crystal; space group; system; lab value; theory; remark; result
RuCu7; Fm-3m; -; -; PET-OMat-S (machine-learned potential); -; "polycrystalline shear modulus in the Voigt-Reuss-Hill approximation 48.33 GPa; polycrystalline Young's modulus (Hill) 131.3 GPa; elastic tensor component C11 184.4 GPa; elastic tensor component C12 139.6 GPa; elastic tensor component C44 80.35 GPa; ν_H 0.358"
Ca2CrSbO6; C2/m; -; Ca2CrSbO6 (P21/c): ordered moment 2.564 μB (for Cr, 2 K, neutron powder diffraction); r²SCAN; -; maximum local spin moment 2.817 Bohr magnetons
Zr4MoN5; R-3m; -; -; WC; -; cell volume per atom 11.5 Å³/atom
LiBaTeF; P4/nmm; -; -; r²SCAN; -; theoretical minimum direct energy gap 3.065 eV
C4Br4S3; P-1; cell parameters taken from C4Cl4S3; -; rVV10; -; "mean nearest-neighbour distance 1.736 Å; average distance from the Br site to its first coordination shell 2.089 Å"
hexagonal boron nitride; -; -1.2% axial strain in the [1-100] direction; -; GFN1-xTB (tight binding); -; electron band mass 0.71 m_e
Sc6Zn6SnSi2; C2/m; -; -; PBEsol; -; density of states within about 0.4 eV of the Fermi energy 0.683 states/eV per atom
Na3ClBr2; P-3m1; -; -; LDA; without LO-TO splitting; highest optical phonon frequency at Γ 228 1/cm
CaLaPt2Ni6B2; P6/mmm; (0001) biaxial strain, ε = +2%; -; TPSS; -; "optical reflectance for 589 nm light 57.48 %; real part of the complex refractive index at 589 nm 3.398; k at 589 nm 3.553; real part of the complex refractive index at 193 nm 1.403; k at 193 nm 1.760"
BaSrGa2F10; Imm2; -; -; SG4; doubtful: it includes the strain energy of another functional's geometry; formation energy from the elements -3.01 eV atom⁻¹
Pb4H6Cl10Si4; P-1; -; -; HSE06+D3(BJ); -; "theoretical minimum direct energy gap 3.052 eV; directional harmonic mean hole mass ⟨1/m_h*⟩⁻¹ 5.151 m_e"
AgInSn; C2/m; +1% uniaxial strain along [001]; -; PBEsol; -; theoretical bandgap energy 0.00 eV
KFeSe2; C2/c; -; -; PBEsol; -; cell volume per atom 25.6 Å³/atom
fluorite-type strontium dichloride; Fm-3m; -; -; LDA; -; relative energy vs. the P63/mmc polymorph -138.6 meV/atom
Sr6TaS8; Fm-3m; -; -; r²SCAN; -; formation energy from the elements -2.13 eV atom⁻¹
Rh5CoAl6; Cmmm; -; -; PBEsol; -; "density of states within about 0.4 eV of the Fermi energy 0.350 states/eV per atom; polycrystalline shear modulus in the Voigt-Reuss-Hill approximation 108.8 GPa; polycrystalline Young's modulus (Hill) 278.0 GPa; ν_H 0.278; polycrystalline longitudinal elastic wave velocity v_l 6.683 km s⁻¹; shear sound speed (polycrystalline) 3.706 km s⁻¹"
MnSO4; Cmcm; -; a = 5.267, b = 8.046, c = 6.848 Å (diffraction, on the paper's own axes), density 3.47 g/cm³ (α, X-ray density, from lattice constants); r²SCAN; -; "lattice parameter a 5.280 Å; lattice constant b 8.050 Å; lattice constant c 6.780 Å; D_calc 3.480 g/cm³; mean nearest-neighbour distance 1.577 Å; shortest O–X distance (X in the first shell) 1.457 Å"
Mn23C6; Fm-3m; at 1.5 GPa; -; PBEsol+DMFT; -; "largest paramagnetic-state d-shell local moment at long times 1.077 Bohr magnetons; largest instantaneous d-shell magnetic moment 2.294 Bohr magnetons; quasiparticle mass enhancement factor m*/m_b 1.703"
PtAg2Sn4; C2/m; -; -; HSE06; -; formation energy from the elements -0.18 eV atom⁻¹
SnWSe4; P2/m; -; -; r²SCAN+rVV10; doubtful: it includes the strain energy of another functional's geometry; formation energy from the elements -0.33 eV atom⁻¹
Sr3LaRuZnO8; Amm2; (100) biaxial strain, ε = +0.8%; -; r²SCAN; -; cell volume per atom 14.0 Å³/atom
Ta5TiSi8; Amm2; -; -; PET-OMAD-S (machine-learned potential); -; wavenumber of the lowest-lying optical phonon at the Brillouin zone centre (negative if imaginary) 87.57 1/cm
vanadium diboride; R-3m; -; VB2 (P6/mmm): formation enthalpy -48.7 kcal/mol (298 K); SCAN; doubtful: it includes the strain energy of another functional's geometry; formation energy from the elements -0.65 eV atom⁻¹
Ti3WRu3Co; P4mm; -; -; PBEsol; -; incompressibility 234 GPa
Fe4AlSi3; P4/mmm; (100) biaxial strain, ε = -0.8%; -; r²SCAN; -; "optical reflectance for 589 nm light 45.65 %; real part of the complex refractive index at 589 nm 4.008; k at 589 nm 2.101; real part of the complex refractive index at 193 nm 3.095; k at 193 nm 1.743"
Ba2TlPCl2; P-6m2; +1.5% biaxial strain in the (0001) plane; -; PBEsol; -; "E_strained − E_unstrained 2.465 meV/atom; mean in-plane stress σ_∥ (positive = tensile) 0.850 GPa"
La6C2BiSb; Fm-3m; -; -; WC; -; cell volume per atom 27.6 Å³/atom
Pb8SSe7; P-6m2; -; -; PBEsol; -; directional harmonic mean hole mass ⟨1/m_h*⟩⁻¹ 0.226 m_e
Gd2CN2O2; P-3m1; (0001) biaxial strain, ε = +0.8%; -; r²SCAN; -; "maximum local spin moment 6.753 Bohr magnetons; E_strained − E_unstrained 0.942 meV/atom; mean in-plane stress σ_∥ (positive = tensile) 1.602 GPa"
Co2PtAl3; Cmmm; -; -; r²SCAN; -; cell volume per atom 12.4 Å³/atom
magnesium orthostannate; C2/m; +1.5% [100] uniaxial strain, lateral dimensions fixed; -; RS-DDH; -; theoretical minimum direct energy gap 5.374 eV
InAl7As8; Pmm2; -; -; B1WC; -; theoretical minimum direct energy gap 2.110 eV